ZnCdSe₂ (space group R3m) | HSE06 | calculated smallest direct gap: 1.748 eV [expt.: ZnCdSe2 (alloy, F-43m): band gap = 2.1 eV (experimental value quoted from Adachi's 2009 compilation)]
SnSiGe2 (space group Pmm2) | HSE06 | calculated smallest direct gap: 0.452 eV
C₆H₈Al₂O₄ (space group P1̄), at 6 GPa | LC-ωPBE | calculated smallest direct gap: 9.433 eV
TiS₂, nanosheet, +2% biaxial strain in its plane | GFN1-xTB (tight binding) | calculated smallest direct gap: 0.600 eV
SeOF₂ (space group Pca2₁) | Hartree-Fock | calculated smallest direct gap: 13.56 eV
rock-salt SrO (space group Fm-3m) | GW (G0W0 from HSE06) | calculated smallest direct gap: 5.779 eV [expt.: smallest direct gap = 5.79 eV (NaCl type, single crystal, 2 K, direct gap at X point)]
Cu₄Ge₂TeSSe₄ (space group Cm), -3% biaxial strain in the (010) plane, other dimensions held | HSE06 | calculated smallest direct gap: 1.086 eV | energy relative to the unstrained cell: 18.90 meV/atom | mean in-plane stress, positive in tension: -4.858 GPa
Na2YSbTe4 (space group P2/m) | r2SCAN-L | calculated smallest direct gap: 1.399 eV
La2YScO6 (space group P21/c), +0.8% biaxial strain in the (001) plane | r2SCAN | calculated smallest direct gap: 4.723 eV
C5H3At2N (space group Fmm2), on the lattice of C5H3I2N | HSE06+D3(BJ) | calculated smallest direct gap: 3.852 eV
Ga2Al2NP3 (space group Cm), +1% biaxial strain in the (100) plane | HSE06 | calculated smallest direct gap: 1.207 eV | hole mass (harmonic mean over directions): 0.283 m_e | energy relative to the unstrained cell: 2.597 meV/atom | mean in-plane stress, positive in tension: 2.337 GPa
α-N (space group Pa3̄), at 2 GPa | HSE06+D3 | calculated smallest direct gap: 9.195 eV [expt.: N2 (Pa-3): optical gap = 8.5 eV (film, 6 K, VUV absorption)]
ZrSe₂O₆ (space group P3̄m1), -3% biaxial strain in the (0001) plane | DSH | calculated smallest direct gap: 6.761 eV
Sr₆TeS₄Se (space group C2/m) | vdW-DF-C09 | calculated smallest direct gap: 2.570 eV
SeO₂ (space group Aea2) | HSE06+D3(BJ) | calculated smallest direct gap: 3.397 eV
AgHF₂ (space group P6₃/mmc), +0.8% biaxial strain in the (0001) plane | HSE06 | calculated smallest direct gap: 3.726 eV | energy relative to the unstrained cell: 0.195 meV/atom | mean in-plane stress, positive in tension: 0.265 GPa